Formula; Symmetry; Case; expt.; Method; Result
FeSe; Cmme, No. 67; -; FeSe (P4/nmm): volume = 19.68 Å³/atom (293 K, diffraction); LDA; cell volume per atom 17.6 A^3/atom
Lu12Ni2Sn3; I4/mmm; -; -; PBE; maximum site-projected spin moment 0.000 μB
In4P3N; P-43m, No. 215; -; -; GFN1-xTB (tight binding); bulk modulus B 67 GPa
Mg2AuIn; Pmm2; -; -; PET-OMat-S (machine-learned potential); cell volume per atom 21.0 A^3/atom
SnGe; F-43m; +3% biaxial strain in the (001) plane; -; GFN1-xTB (tight binding); cell volume per atom 28.8 A^3/atom
GaW4S8; F-43m, No. 216; -; -; vdW-DF2; calculated Eg 0.00 eV
CoSb2; Pnnm; -3% biaxial strain in the (010) plane; -; MACE-MPA-0 (machine-learned potential); cell volume per atom 19.9 A^3/atom
Ni6PtMn; Fm-3m, No. 225; +1.2% isotropic strain within the (111) plane; -; PBEsol; net magnetization 0.96 Bohr magnetons per atom